Computed values

crystal	symmetry	system	method	remark	result	experimental value
AlTe	P63/mmc	at 300 K	r2SCAN+rVV10	-	phonon frequency below which 50% of the heat is carried for a grain size of 100 nm 66 cm^-1; phonon frequency below which 90% of the heat is carried for a grain size of 100 nm 93 cm^-1	-
B2S3	P21/c	-	r2SCAN+rVV10	-	atomic volume 19.7 Å3/atom	volume = 20.04 Å³/atom (diffraction)
CuBSeS	Cc	-	DFT-r2SCAN	-	maximum phonon wavenumber 668 cm^-1; maximum longitudinal phonon frequency at the Gamma point 649 cm^-1; DOS-weighted average phonon frequency ωav 298 cm^-1; Debye temperature from the mean phonon frequency 573 K; widest phononic band gap 116 cm^-1; ZPVE 55.5 meV per atom	-
α-NbO2	-	-	DFT-r2SCAN	-	electronic dielectric constant 9.74; ionic dielectric constant 21.2; n 3.12; birefringence 0.036; sub-bandgap reflectance 0.265; electronic polarizability volume 6.27 Å³ per formula unit	electronic permittivity = 7.4 (low-temperature tetragonal, along c, 298 K, IR reflectance oscillator fit)
Ho(TeO3)Cl	Pnma	at 300 K	DFT-r2SCAN	-	median heat-carrier speed in the least thermally conductive direction 1.2 km/s; median lifetime of heat-carrying phonons along the direction of lowest thermal conductivity 7.9 ps	-
K3PuO4(OH)2·2H2O	P2_1/c	temp. 300 K	DFT-r2SCAN	-	frequency ω at which the normalized cumulative κL reaches 50% 38 cm^-1; frequency ω at which the normalized cumulative κL reaches 90% 130 cm^-1	-
Zn2GeTe4	I-42m	-	r2SCAN with spin–orbit coupling	The undoped crystal's own electrons and holes change the coefficient by 10 μV/K or more up to 10¹⁸ per cm³ at 600 K and up to 10¹⁹ at 900 K, and the second set's often at heavier doping and lower temperature too. Those values hang on the gap, and on giving electrons and holes the same relaxation time. r2SCAN usually makes a gap too narrow. HSE06 gives these bands a gap of 0.88 eV	undoped Seebeck coefficient at 300 K in the density-of-states scattering model -369 uV/K; undoped Seebeck coefficient at 600 K in the density-of-states scattering model -197 uV/K; undoped Seebeck coefficient at 900 K in the density-of-states scattering model -112 uV/K	-
Ca2BiVO6	Cmc2_1	negative charge carriers (e⁻)	r2SCAN with spin–orbit coupling	The electrons are so heavy that they may hop rather than move in bands, which the calculation assumes	largest ratio of power factor to scattering time at 300 K 6.9 ×10¹⁰ W/(m K² s); largest ratio of power factor to scattering time at 600 K 6.5 ×10¹⁰ W/(m K² s); largest ratio of power factor to scattering time at 900 K 5.6 ×10¹⁰ W/(m K² s)	-
MnPSe3	R-3	-	r2SCAN+rVV10	-	average second-order on-site IFC of Mn atoms 62 N/m; average second-order on-site IFC of P atoms 295 N/m; average second-order on-site IFC of Se atoms 122 N/m	-
Ag3InGa2Se6	I-4	-	r2SCAN+rVV10	-	isochoric specific heat capacity (298 K) 0.272 J/(g K)	-
Fe6Ge2Si	P-62m	-	DFT-r2SCAN	-	1D u_rms(Fe) at 0 K 0.042 Å; 1D u_rms(Ge) at 0 K 0.039 Å; 1D u_rms(Si) at 0 K 0.045 Å	-
Tb3Cu3Sb4	I-43d	at 600 K	DFT-r2SCAN	-	κL 1.1 W/mK; lattice contribution to thermal conductivity in the isotopically pure limit 1.1 W/mK; lattice thermal conductivity including grain-boundary scattering (100 nm grains) 0.93 W/mK; thermal diffusivity of the lattice 0.61 mm²/s; volumetric heat capacity at constant volume 1.88 MJ/(m³ K); heat-capacity-weighted phonon–phonon linewidth in per cent of frequency 2.8	-